Computed values

Crystal, Space group, Case, Theory, Result, observed
Sr2ZnN2, I4/mmm, +1% biaxial strain in the (001) plane, PET-MAD-S 1.6 (machine-learned potential), average volume per atom 19.2 A^3/atom, unstrained Sr2ZnN2 (I4/mmm): volume 19.24 Å³/atom (diffraction)
ZnIn2Se4, I-4, +0.75% biaxial strain in the (001) plane, DFT (r2SCAN), ε⊥ (normal to the (001) plane) -0.771 %, -